compound	space group	system	functional	remark	result	experiment
holmium tin fluoride (HoSnF₇)	P2₁, monoclinic	-	r2SCAN0, of the electrons alone, at long wavelengths	-	refractive index anisotropy (Δn) 0.009; refractive index n 1.431	-
KBaCu	P-3m1	-	r2SCAN	-	volumetric mass density 2.77 g cm⁻³; energy relative to competing phases 8 meV/atom; cohesive energy 2.28 eV/atom; density of states at the Fermi energy 0.72 per eV per atom	-
ZnSnP₂O₇	P1̄, triclinic	-	HSE06	-	volume 14.8 Å^3/atom	-
ZnGa₂ON₂	P3m1, trigonal	temperature: 300	Boltzmann equation in r2SCAN	-	r²SCAN-calculated mean κph at 300 K 44.3 W/mK; lattice thermal conductivity along the least conductive direction at 300 K (BTE, r2SCAN) 28.45 W/mK; lattice thermal conductivity anisotropy ratio κ_max/κ_min at 300 K (BTE, r2SCAN) 1.83; mean phonon Γ/ω at 300 K (r2SCAN BTE) 0.67 %; off-diagonal fraction κOD/κL at 300 K (BTE, r2SCAN) 0.65 %	-
La₃Rh₂As₂O₄	I4/mmm, tetragonal	-	r2SCAN	-	volumetric mass density 6.96 g cm⁻³; energy relative to competing phases 14 meV/atom; cohesive energy 6.16 eV/atom; density of states at the Fermi energy 0.16 per eV per atom	-
C₅H₈ON₂F₄	C2/c, monoclinic	-	the Bethe-Salpeter equation for an X-ray absorption spectrum (on r2SCAN's bands)	-	Bethe–Salpeter N 1s photoabsorption cross section at the lowest-energy peak 13.88 Mb	-
zinc gallium tin arsenide (ZnGaSnAs₃)	C222₁, orthorhombic	-	HSE06	-	calculated Eg^dir 0.89 eV	-
yttrium cobalt germanide (YCoGe)	P4/nmm, tetragonal	-	r2SCAN	-	heat of formation -0.65 eV/atom	-
BaSrHgSn	P4/nmm	temperature: 300, bands: hse06, carriers: holes, doping: 19	phonons at Γ and the response to a field (r2SCAN)	-	static dielectric constant used in AMSET 61.9; effective polar phonon energy 11 meV	-
MgAl3SiP5	C2221	-	r2SCAN+rVV10	-	K0 88 GPa	-
3R β-indium(III) selenide	-	-	r2SCAN+rVV10	-	volume 25.4 Å^3/atom	volume 27.85 Å³/atom (diffraction)
AsP	Cmc2₁, orthorhombic	temperature: 300	r2SCAN+D4	-	r2SCAN Boltzmann-transport lattice thermal conductivity κl along the best-conducting direction at 300 K 47.83 W/mK; isotopically pure average lattice thermal conductivity at 300 K (r2SCAN, BTE) 24.14 W/mK; relative weight of four-phonon processes in the scattering of heat-conducting phonons at 300 K (r2SCAN Boltzmann transport) 12.3 %; phonon mean free path at 50% cumulative lattice thermal conductivity at 300 K (BTE, r2SCAN) 76.1 nm; lattice thermal conductivity along the a axis at 300 K from the Boltzmann transport equation with r2SCAN 47.83 W/mK; lattice thermal cond. κ_latt ∥ b (T = 300 K, r2SCAN, Boltzmann eq.) 4.13 W/mK	-
columbite-type NiV2O6	Pbcn	-	Boltzmann equation in r2SCAN+U	without scattering by spins	ratio of κph along the most conductive direction to that along the least conductive (300 K, Boltzmann equation, r²SCAN+U) 1.57; lowest directional κL at 300 K (r2SCAN+U, phonon BTE) 4.91 W/mK; directionally averaged κL at 300 K (BTE, r2SCAN+U) 6.06 W/mK; κl,avg at T = 300 K and grain size d = 20 nm from r²SCAN+U 3.1 W/mK	-
holmium osmium boride (HoOsB₂)	Pnma, orthorhombic	-	r2SCAN	-	volume 12.3 Å^3/atom	-
mercury sulfide	Pnma, orthorhombic	temperature: 600, bands: hse06, doping: 19	Boltzmann transport at a constant relaxation time (r2SCAN's bands fitted to HSE06's, with spin-orbit coupling)	-	CRTA Seebeck coefficient α at nh = 10¹⁹ cm⁻³ and T = 600 K 545 uV/K; conductivity effective mass m*c for 10¹⁹ cm⁻³ p-type doping at 600 K 1.18 m_e; complexity factor at 600 K under 10¹⁹ cm⁻³ hole doping 5.0; power factor S²σ at optimal hole doping at 600 K for a relaxation time of 10 fs 56.3 μW/(cm K²); (S²σ)_max for hole doping along the highest-PF axis (CRTA, τ = 10 fs, T = 600 K) 109.9 μW/(cm K²); ratio of the maximum p-type power factor along the best axis to the worst-axis power factor at the same carrier concentration and 600 K 12.5	-
magnesium beryllium silicide (MgBeSi)	F4̄3m, cubic	(210) surface	r2SCAN	-	work function Φ 4.06 eV	-
Zn₃SiAs₂Se₂	P4̄m2, tetragonal	-	r2SCAN	-	G 38 GPa; Young's modulus of elasticity 96 GPa	-
AlSi₂P	R3m, rhombohedral	-	HSE06	-	calculated Eg^dir 2.29 eV; volumetric mass density 2.32 g cm⁻³; energy relative to competing phases 78 meV/atom	-
Y4HfN3Cl4	R-3m	-	r2SCAN+D4	-	calculated band-gap energy 0.00 eV	-
TiNbO3N	C2/m	-	Meep, on r2SCAN+U with the gap of HSE06	-	WGP extinction ratio at 248 nm 50.7 dB; 248 nm transmittance as a wire-grid polarizer 40 %	-
LaTi(BO₃)₂	P2₁/m, monoclinic	-	r2SCAN+U	-	heat of formation -3.18 eV/atom	-
(100) magnesium scandium sulfide surface	Fd3̄m, cubic	-	r2SCAN+rVV10	-	surface energy σ 0.76 J/m^2	-
lithium telluride (LiTe₃)	Im3̄m, cubic	-	r2SCAN+rVV10	-	heat of formation -0.43 eV/atom	-
Dy6ZnTiO12	Cm	-	r2SCAN	-	heat of formation -3.60 eV/atom	-